orthorhombic Pt3Ru5 (Pmm2, #25), +2% uniaxial strain along [100]; GGA-PBE; volume: 14.6 Å³ per atom
HfSi4C5 (Cm); GGA-PBE; density: 5.065 g/cm³; mean distance to the nearest neighbour: 1.917 Å; lattice constant a: 10.59 Å; lattice constant b: 3.174 Å; lattice constant c: 7.882 Å; β of the conventional cell: 119.7 °
W2Mo5 (C2/m), -1.5% uniaxial strain along [001], other dimensions held; SevenNet-l3i5 (machine-learned potential); energy relative to the unstrained cell: 4.151 meV/atom; uniaxial stress, positive in tension: -5.597 GPa
trigonal Cu2GaInO4 (P-3m1, #164); GGA-PBE (remark: doubtful); mean electronic relative permittivity: 5.637; long-wavelength refractive index (mean over directions): 2.374
I2Te2Zr, isolated sheet; HSE06@PBE; calculated band gap: 1.85 eV
Rb2Au2I5Cl (Cm), -3% biaxial strain in the (100) plane; PET-OMat-S (machine-learned potential); volume: 40.9 Å³ per atom
orthorhombic ordered AlP0.25As0.75 (Amm2, #38), +3.6% shear strain between [001] and [010]; MACE-MPA-0 (machine-learned potential); energy relative to the unstrained cell: 4.622 meV/atom; shear stress: 1.811 GPa
tetragonal CaCdO2 (P4/mmm, #123), +3.6% biaxial strain in the (001) plane; PET-OMAD-S (machine-learned potential) (remark: without LO-TO splitting); highest zone-center phonon frequency: 429 cm⁻¹
tetragonal ordered Hg0.5Zn0.5Te (P-4m2, #115), -3% biaxial strain in the (110) plane; GGA-PBE; lattice constant a: 4.541 Å; lattice constant c: 6.262 Å; density: 6.718 g/cm³; mean distance to the nearest neighbour: 2.721 Å; shortest distance from Hg to its first shell of neighbours: 2.839 Å; longest distance from Hg to its first shell of neighbours: 2.839 Å
tetragonal CdGeTe4Tl2 (I-42m, #121), +1% uniaxial strain along [001]; GGA-PBE; energy relative to the unstrained cell: 0.428 meV/atom; uniaxial stress, positive in tension: 0.406 GPa
cubic CsGeI3; CHGNet 0.3.0 (machine-learned potential); volume: 43.6 Å³ per atom [measured: CsGeI3 (R3m): volume = 42.79 Å³/atom (293 K, diffraction)]
monoclinic Al5InN6 (Cm, #8), +1.2% biaxial strain in the (100) plane; GGA-PBEsol (remark: doubtful); hole mass (harmonic mean over directions): 0.986 m_e
tetragonal MnO2 (P4_2/mnm, #136), on the lattice of PtO2; GGA-PBEsol; mean distance to the nearest neighbour: 1.975 Å; mean distance from the Mn site to its 6 nearest neighbours: 1.998 Å
orthorhombic AlAsGaN (Pmm2, #25); LDA (remark: doubtful); density of states within about 0.2 eV of the Fermi level: 0.124 states/eV per atom
monoclinic O2Si (C2, #5); GGA-PBE; calculated band gap: 5.65 eV [measured: O2Si (phase not stated): band gap = 9.0 eV (indirect)]
trigonal ordered Sn0.2Si0.8C (P3m1, #156), -2.4% biaxial strain in the (0001) plane; GFN1-xTB (tight binding); volume: 11.2 Å³ per atom
CdI2-type Br2Fe; r²SCAN; density of states within about 0.2 eV of the Fermi level: 0.820 states/eV per atom; mean Fermi velocity: 1.566 10⁵ m/s; spin polarisation near the Fermi level: -100 %; largest spin moment on one atom: 3.577 μB [measured: ordered moment = 4.4 μB (CdI2 type, for Fe, extrapolated to 0 K)]
Ba2SrTi3O9 (Cmm2), -3.6% biaxial strain in the (010) plane; rigid-ion Morse (force field) (remark: doubtful); energy relative to the unstrained cell: 38.33 meV/atom; mean in-plane stress, positive in tension: -14.31 GPa
tetragonal GeS2 (P4_2/mnm, #136); GGA-PBE (remark: doubtful: it includes the strain energy of another functional's geometry); formation energy: 0.01 eV per atom [measured: GeS2 (P21/c): formation enthalpy = -125 kJ/mol (at 298 K, by fluorine bomb calorimetry)]
Cu2SnPAs (P4mm); GGA-PBE (remark: doubtful); density of states within about 0.2 eV of the Fermi level: 0.336 states/eV per atom
tetragonal Cd2PbSSe2 (I-4m2, #119); revPBE+D3(BJ) (remark: doubtful); hole mass (harmonic mean over directions): 0.400 m_e
rhombohedral C7Si6Ti (R3m, #160), -0.75% uniaxial strain along [0001]; GGA-PBEsol; calculated smallest direct gap: 1.434 eV
orthorhombic AgAu2Sn (Pmm2, #25), +1.2% uniaxial strain along [010]; r²SCAN (remark: doubtful: the k-mesh, or the interpolation on it, may be too coarse); energy relative to the unstrained cell: 0.653 meV/atom; uniaxial stress, positive in tension: 0.714 GPa
tetragonal CdMgO4Zn2 (P4mm, #99); r²SCAN; volume: 13.5 Å³ per atom